{"compound": "orthorhombic dysprosium tantalum nitride (DyTaN₂)", "space_group": "Pnma, No. 62", "system": "(012) surface plane", "method": "r2SCAN meta-GGA", "γ_surf [J m-2]": 1.9}
{"compound": "rhombohedral gadolinium carbide (Gd₂C)", "space_group": "R3̄m, No. 166", "method": "r2SCAN+rVV10", "maximum atomic magnetic moment μ_max [Bohr magnetons]": 7.09, "μ_0M_s [T]": 2.60, "modulus of the electron spin polarization P(EF) [%]": 1, "energy of the lowest non-ferromagnetic order relative to the ferromagnetic state [meV per magnetic atom]": 41, "experiment": "saturation moment per atom 5.2 μB (anti-CdCl2-type layered rhombohedral, single crystal, 2 K, vibrating sample magnetometry)"}
{"compound": "orthorhombic SrHfO₃", "space_group": "Pnma, No. 62", "system": "Ni in an interstitial position", "method": "r2SCAN meta-GGA", "binding energy of a single interstitial Ni atom [eV]": -3.84, "ΔV on adding one Ni atom [Å^3]": 10.3, "change in total magnetic moment of the cell on adding one Ni atom [Bohr magnetons]": 0.00}
{"compound": "orthorhombic La₅IrPb₂ intermetallic", "space_group": "Pbam, No. 55", "method": "r2SCAN+rVV10", "elastic shear modulus [GPa]": 23, "Young's modulus E [GPa]": 60}
{"compound": "monoclinic AuAsO₄", "space_group": "C2/c, No. 15", "system": "Ge replacing As", "method": "the study of a defect (r2SCAN, against HSE06's band edges)", "defect formation energy E_f (EF at midgap, most favorable chemical potentials) [eV]": 2.15}
{"compound": "monoclinic Ca₅Ge₂N₆", "space_group": "C2/c, No. 15", "method": "r2SCAN+rVV10", "compression modulus [GPa]": 93}
{"compound": "orthorhombic BaNiZn₂ intermetallic", "space_group": "Cmcm, No. 63", "method": "r2SCAN meta-GGA", "compression modulus [GPa]": 50}
{"compound": "monoclinic nickel chromium selenide (Ni₂CrSe₄)", "space_group": "Cm, No. 8", "method": "r2SCAN meta-GGA", "compression modulus [GPa]": 71}
{"compound": "orthorhombic Na₂TeO₄(110) surface", "space_group": "Pbcn, No. 60", "method": "r2SCAN meta-GGA", "γ_surf [J m-2]": 0.5}
{"compound": "cubic iron germanide (Fe₁₃Ge₃)", "space_group": "Pm3̄m, No. 221", "system": "(100) surface plane", "method": "RPBE", "Ead of H using RPBE [eV]": -0.31, "Ead of S using RPBE [eV]": -2.41, "RPBE adsorption energy difference E_ads(H) − E_ads(S) [eV]": 2.10}
{"compound": "orthorhombic CaCu₂SiSe₄", "space_group": "Pmn2₁, No. 31", "method": "HSE06 hybrid DFT", "magnetic moment [μB per atom]": 0.0}
{"compound": "rhombohedral cadmium indium tin oxide (CdIn₂SnO₆)", "space_group": "R3, No. 146", "system": "(101̄4) surface plane", "method": "r2SCAN meta-GGA", "γ_surf [J m-2]": 1.2}
{"compound": "rhombohedral Y₄Sb₃Se", "space_group": "R3̄m, No. 166", "method": "r2SCAN meta-GGA", "compression modulus [GPa]": 67}
{"compound": "monoclinic calcium niobium oxide (CaNb₄O₈)", "space_group": "Cm, No. 8", "method": "r2SCAN meta-GGA", "enthalpy of formation [eV per atom]": -2.9}
{"compound": "double perovskite Ba₂ScNbO₆", "method": "HSE06 hybrid DFT", "calculated bandgap [eV]": 4.2}
{"compound": "Sr4SnO6", "space_group": "R-3c", "method": "r2SCAN meta-GGA", "compression modulus [GPa]": 98}